PET-MAD-S 1.6 (machine-learned potential) gives ordered Zr0.5Hf0.5O2 (P-4m2, No. 115) ((001)-plane biaxial strain: -1%) a volume of 11.0 Å³ per atom. GGA-PBEsol gives KScHf2O6 (I-42m, No. 121) a volume of 12.4 Å³ per atom. MACE-MPA-0 (machine-learned potential) gives WCoCuAl (P4mm, No. 99) (under uniaxial strain of +2% in the [100] direction, other dimensions fixed) an energy relative to the unstrained cell of 4.893 meV/atom and a uniaxial stress, positive in tension of 5.812 GPa. GGA-PBE gives GeSi2O6 (C222, No. 21) (uniaxial [100] strain of +1.6%) a lattice constant a of 5.250 Å, a lattice constant b of 9.082 Å, a lattice constant c of 5.648 Å, a density of 2.772 g/cm³, a mean distance to the nearest neighbour of 1.640 Å and a shortest distance from Si to its first shell of neighbours of 1.626 Å. GGA-PBE predicts that Mg2Zn3S3Se2 (Cm) (on the lattice of Cd2Zn3S3Se2) has a mean distance to the nearest neighbour of 2.459 Å and a mean distance from the Mg site to its 4 nearest neighbours of 2.536 Å. GGA-PBE gives WFe2Al (Fm-3m, No. 225) (keeping the NbFe2Al lattice) a density of states within about 0.2 eV of the Fermi level of 0.826 states/eV per atom, a mean Fermi velocity of 1.796 10⁵ m/s, a spin polarisation near the Fermi level of 89.98 %, a shear modulus (Hill average) of 53.85 GPa, a Young's modulus (Hill average) of 149.0 GPa and an elastic constant C11 of 231.0 GPa. GGA-PBEsol gives PbGeSSe (Pmn21, No. 31) (remark: doubtful) a hole mass (harmonic mean over directions) of 0.475 m_e. Experiment gives BeCl2 (Ibam) a volume of 22.58 Å³/atom (diffraction). r2SCAN+D3(BJ) gives BeCl2 (P-3m1, No. 164) a volume of 17.2 Å³ per atom. GGA-PBE predicts that PbGe3 (C2/m, No. 12) has a volume of 28.7 Å³ per atom. rSCAN gives a 2D sheet of TiZrPTe2 (uniaxial strain of +1.2% in the sheet plane, transverse to the shortest primitive vector) a density of states within about 0.2 eV of the Fermi level of 0.389 states/eV per atom. In the lab, LaLuO3 (Pnma) shows an optical gap of 5.6 eV (at an unstated temperature, on a single crystal). DFT-LDA gives LaLuO3 (P3m1, No. 156) a computed smallest direct gap of 4.287 eV. GGA-PBE gives Sr4PdPb (Pmn21, No. 31) (uniaxial [010] strain of -1.2%) a longest distance from Pb to its first shell of neighbours of 3.873 Å and a mean transverse strain of 0.362 %. r²SCAN predicts that L11 NiCu (R-3m) (-1.2% biaxial strain in the (0001) plane) has a mean Fermi velocity of 4.068 10⁵ m/s. GGA-PBE predicts that a 2D sheet of InAl2GaSe6 (biaxial in-plane strain ε = +1.2%) (remark: doubtful) has an electron affinity of 5.32 eV. When SiO2 (P3221) is measured, the volume is 12.54 Å³/atom (diffraction). GGA-PBE gives SiO2 (C2/m) a volume of 9.3 Å³ per atom. GGA-PBEsol predicts that MnCu3 (Cmmm, No. 65) (remark: not the ground state) has a density of states within about 0.2 eV of the Fermi level of 0.468 states/eV per atom, a mean Fermi velocity of 4.335 10⁵ m/s, a spin polarisation near the Fermi level of -30.93 % and a largest spin moment on one atom of 3.253 μB.